First-principles data

DFT-LDA run on baddeleyite-type TaNO finished: theoretical minimum vertical band gap = 2.045 eV; vs expt.: smallest direct gap = 2.67 eV (powder, optical)
HSE06@PBE run on KLiNb₂O₆ in R32 finished: theoretical minimum vertical band gap = 3.822 eV
r2SCAN+rVV10 run on ordered Ge₀.₂₅Sn₀.₇₅O in Cm finished: theoretical minimum vertical band gap = 2.103 eV
GW (G0W0@PBE) run on NbCoPb in F4̄3m, biaxially strained by +1.5% in the (110) plane finished: theoretical minimum vertical band gap = 1.539 eV
HSE06@PBE run on HfZrSnS₆ in P3m1 finished: theoretical minimum vertical band gap = 2.633 eV
HSE06@PBE run on CaZrO3 in P3m1, +2% biaxial strain in the (0001) plane finished: theoretical minimum vertical band gap = 5.628 eV
DFT-LDA run on Cu₆In₃Al₂GaO₁₂ in P3̄1m, biaxially strained by +2% in the (0001) plane finished: theoretical minimum vertical band gap = 0.631 eV
LAK run on Li₈PtO₆ in R3̄, external pressure of 2.5 GPa finished: theoretical minimum vertical band gap = 2.728 eV